How well do first-principles methods describe C8H8N4O2 (P21/c)?

Volume. Calculations give 8.695 Å³/atom with r2SCAN+D3(BJ), 8.781 Å³/atom with r2SCAN+D3(BJ)-ATM, 8.767 Å³/atom with rVV10 and 8.896 Å³/atom with HSE06+D3. Measurements give 8.95 Å³/atom (100 K, diffraction).